Simulation summary

compound & symmetry & system & functional & remark & result & measured \\
\hline
Cd$_2$CuAs$_2$O$_8$ & P-1, No. 2 & - & rev-vdW-DF2+U & - & largest spin moment on one atom 0.695 μB & - \\
VMoSe$_2$Te$_2$ & P3m1, No. 156 & - & HSE03 & - & largest spin moment on one atom 1.319 μB & - \\
molybdenum iodide (MoI$_3$) & C2/m, No. 12 & - & r2SCAN meta-GGA & - & largest spin moment on one atom 2.447 μB & - \\
Ba2ScFeO6 & Fm-3m & - & HSE06 hybrid DFT & not the ground state & largest spin moment on one atom 2.761 μB & - \\
Mn$_2$Pb$_2$S$_3$Te & Pm, No. 6 & - & optPBE-vdW & - & largest spin moment on one atom 4.012 μB & - \\
Gd$_2$Si$_2$O$_7$ & C2/m, No. 12 & pressure: 5 GPa & DFT (PBEsol) & - & largest spin moment on one atom 6.850 μB & - \\
copper molybdenum bromide (Cu$_2$MoBr$_6$) & R-3, No. 148 & - & HSEsol & - & largest spin moment on one atom 1.766 μB & - \\
barium cerium ruthenium oxide (Ba$_2$CeRuO$_6$) & Fm-3m, No. 225 & - & r2SCAN meta-GGA & doubtful: differences from other cells or methods may come from unequal k-meshes, smearings or other settings & largest spin moment on one atom 1.173 μB & - \\
α-AuO$_2$F$_6$ & - & pressure: 1 GPa & HSE06+D3(BJ) & - & largest spin moment on one atom 0.315 μB & - \\
stannite-type CuMn2InSe4 & I-42m & -0.75% biaxial strain in the (001) plane & DFT-LDA & - & largest spin moment on one atom 4.541 μB & - \\
RuSrTeO$_6$ & P312, No. 149 & pressure: 5 GPa & DFT (PBEsol) & - & largest spin moment on one atom 1.219 μB & - \\
MnSr$_2$SeO$_6$ & I4/m, No. 87 & - & r2SCAN+rVV10 & not the ground state & largest spin moment on one atom 2.758 μB & - \\
rhombohedral BiFeO3 & R3c & - & LDA+U & - & largest spin moment on one atom 4.094 μB & ordered moment 3.75 μB (R3c, for Fe) \\
V$_2$K$_2$Br$_5$Cl & Amm2, No. 38 & with the lattice vectors of Rb$_2$V$_2$Br$_5$Cl & r2SCAN meta-GGA & - & largest spin moment on one atom 2.619 μB & - \\
alpha-O & C2/m, No. 12 & pressure: 4.5 GPa & r2SCAN+D3(BJ) & - & largest spin moment on one atom 0.658 μB & - \\
MnPtO4 & I41md & - & r2SCAN meta-GGA & - & largest spin moment on one atom 2.522 μB & - \\
NiC$_2$N$_2$SeS & Cm, No. 8 & under uniaxial strain of -1.5% in the [010] direction & HISS & - & largest spin moment on one atom 1.621 μB & - \\
CsNdO2 & R-3m & at 2 GPa & vdW-DF2 & - & largest spin moment on one atom 2.852 μB & - \\
InCu$_2$SbO$_6$ & R3, No. 146 & - & DFT (PBEsol) & - & largest spin moment on one atom 0.667 μB & - \\
calcium rhenium fluoride (CaReF$_6$) & R-3, No. 148 & (11-20)-plane biaxial strain: +2% & HSEsol & - & largest spin moment on one atom 1.777 μB & - \\
stannite SnMnCu$_2$Se$_4$ & - & (001)-plane biaxial strain: +1% & HSE06 hybrid DFT & - & largest spin moment on one atom 4.559 μB; energy relative to the unstrained cell 0.962 meV/atom; mean in-plane stress, positive in tension 0.632 GPa & - \\
elpasolite CuKCs$_2$F$_6$ & - & - & DFT (PBEsol) & - & largest spin moment on one atom 1.121 μB & - \\
CoC2N2S2 & C2/m & - & PBE0 & doubtful: the run may have ended in a false, metastable or unconverged electronic or spin state & largest spin moment on one atom 0.902 μB & ordered moment 3.02 μB (for Co, at 1.5 K, by neutron diffraction, on a powder) \\
orthorhombic CuGeO$_3$ & - & - & LDA+U & not the ground state & largest spin moment on one atom 0.727 μB & - \\